Calculated properties

CsLaO$_{12}$P$_{4}$ (space group P2$_{1}$) by rev-vdW-DF2 -> calculated smallest direct gap 5.13 eV
thortveitite-type manganous pyrophosphate (space group C2/m) by PBE+D3 (remark: D3 may have made this false) -> a-axis lattice constant 6.667 Å, unit-cell parameter b 8.559 Å, cell parameter along the c axis 4.558 Å, beta 102.91 deg [measured: a = 6.62, b = 8.578, c = 4.538 Å (powder, 296 K, X-ray diffraction, on the paper's own axes)]
α-CsCl (space group Pm-3m) by revPBE+D3 (remark: of the electrons alone, at long wavelengths) -> RI 1.65, optical birefringence 0.000 [measured: refractive index = 1.619 (extrapolated to infinite wavelength, coordination number 8)]
sodium sulphite (Na$_{2}$SO$_{3}$) (space group P$\bar{3}$) by LDA -> volume 12.3 Å3/atom [measured: volume = 13.10 Å³/atom (diffraction)]
D8m pentavanadium trisilicide by r2SCAN-L -> a-axis lattice constant 9.357 Å, cell parameter along the c axis 4.706 Å [measured: a = 9.431, c = 4.756 Å (tetragonal)]
GeMg$_{2}$Se$_{4}$ (space group Pnma) by r2SCAN+rVV10 -> volume 23.7 Å3/atom
cadmium monoantimonide (CdSb) (space group Pbca), geometry from r2SCAN plus rVV10 nonlocal correlation by B3LYP -> calculated band-gap energy 0.83 eV [measured: band gap = 0.46 eV (298 K)]
B1 cerium monosulfide by B3LYP -> ΔH$_{f}$ -2.35 eV/atom [measured: formation enthalpy = -459.4 kJ/mol (298 K)]
DGG garnet by revPBE+D3 -> total (electronic + ionic) dielectric constant 13.5 [measured: static permittivity = 12.15 (ceramic, at 14.6 GHz)]
PbCrO4 (space group P21/c) by r2SCAN -> isotropic modulus of rigidity 22.0 GPa, polycrystalline Young's modulus E 57.4 GPa, Poisson's ratio of a randomly oriented polycrystal 0.305, single-crystal elastic constant C12 20.8 GPa, single-crystal elastic constant C13 31.5 GPa, single-crystal elastic constant C33 73.6 GPa
B$_{8}$Ce$_{15}$N$_{25}$ (space group R$\bar{3}$c) by LDA -> a-axis lattice constant 13.855 Å, cell parameter along the c axis 20.519 Å [measured: a = 14.5, c = 21.155 Å (diffraction)]
Br$_{9}$Rb$_{3}$Sb$_{2}$ (space group P$\bar{3}$m1) by r2SCAN+rVV10 -> volume 35.5 Å3/atom [measured: volume = 37.89 Å³/atom (diffraction)]
1T-titanium(IV) telluride (space group P$\bar{3}$m1) by vdW-DF3-opt2 -> volume 26.3 Å3/atom [measured: volume = 26.76 Å³/atom (diffraction)]
tetragonal TlSe (space group I4/mcm) by HSE06 -> ΔH$_{f}$ -0.33 eV/atom [measured: formation enthalpy = -14.65 kcal/mol (298 K)]
Na$_{2}$S$_{6}$Sn$_{2}$Zn (space group Fdd2) by HSEsol -> ΔH$_{f}$ -0.81 eV/atom
CsLu$_{7}$S$_{11}$ (space group Cmce) by HSE06+D3 -> a-axis lattice constant 15.064 Å, unit-cell parameter b 13.238 Å, cell parameter along the c axis 18.580 Å [measured: a = 15.228, b = 13.357, c = 18.777 Å (293 K, diffraction, on the paper's own axes)]
Re2O7 (space group P212121) by r2SCAN+D4 -> ΔH$_{f}$ -1.66 eV/atom [measured: formation enthalpy = -1240.1 kJ/mol, or -1.4281 eV/atom (298 K)]
CrSb2 (space group Pnnm) by SCAN -> v$_{L}$ 4.31 km s⁻¹, speed of sound (shear) 2.53 km s⁻¹, characteristic Debye temperature Θ 292 K [measured: Debye temperature = 290 K (marcasite/loellingite type, 90 K, calorimetric, maximum of the temperature-dependent Debye temperature)]
paraelectric antimony sulfide iodide by r2SCAN -> volume 32.0 Å3/atom [measured: volume = 29.49 Å³/atom (diffraction)]
scheelite-type SrMoO4 (space group I41/a) by PBE+D3 -> ΔH$_{f}$ -2.60 eV/atom [measured: formation enthalpy = -1549.3 kJ/mol (tetragonal, 298 K)]
titanium silicocarbide MAX phase by PBE+D3 -> bulk modulus B$_{0}$ 199 GPa [measured: bulk modulus = 206 GPa (diamond-anvil cell XRD)]
CsInTe$_{2}$ (space group C2/c) by HSEsol -> calculated smallest direct gap 2.31 eV
diindium tritelluride (In$_{2}$Te$_{3}$) (space group Imm2) by r2SCAN -> cohesive energy (E$_{c}$) 2.76 eV/atom [measured: In2Te3 (F-43m): cohesive energy = 2.72 eV per atom (heats of formation)]
zinc blende aluminium phosphide (space group F$\bar{4}$3m) by SCAN -> v$_{L}$ 8.27 km s⁻¹, speed of sound (shear) 4.72 km s⁻¹, characteristic Debye temperature Θ 566 K [measured: Debye temperature = 687 K (300 K)]
monoclinic zirconium oxide (space group P2$_{1}$/c) by vdW-DF-cx -> single-crystal elastic constant C33 214 GPa, single-crystal elastic constant C44 91.0 GPa, single-crystal elastic constant C66 133 GPa
Ge$_{3}$NiY (space group Cmmm) by HSE06+D3 -> volume 17.0 Å3/atom
KP$_{3}$Si$_{2}$ (space group C2/c) by rVV10 -> ΔH$_{f}$ -0.38 eV/atom
Yb2CdS4 (space group Fd-3m) by PBE0 (remark: in its own antiferromagnetic order) -> magnetic moment per atom 0.00 Bohr magnetons per atom
FeGeH$_{6}$O$_{6}$ (space group P1) by MS2 -> volume 7.1 Å3/atom
weissbergite (thallium antimony disulfide) (space group P$\bar{1}$) by HSE06+D3 -> ΔH$_{f}$ -0.38 eV/atom
rock salt europium(II) telluride by r2SCAN+D4 -> volume 34.8 Å3/atom [measured: volume = 35.68 Å³/atom (diffraction)]
LaCuOS (space group P4/nmm) by PBEsol -> calculated band-gap energy 1.53 eV [measured: band gap = 3.1 eV (ZrCuSiAs type, direct)]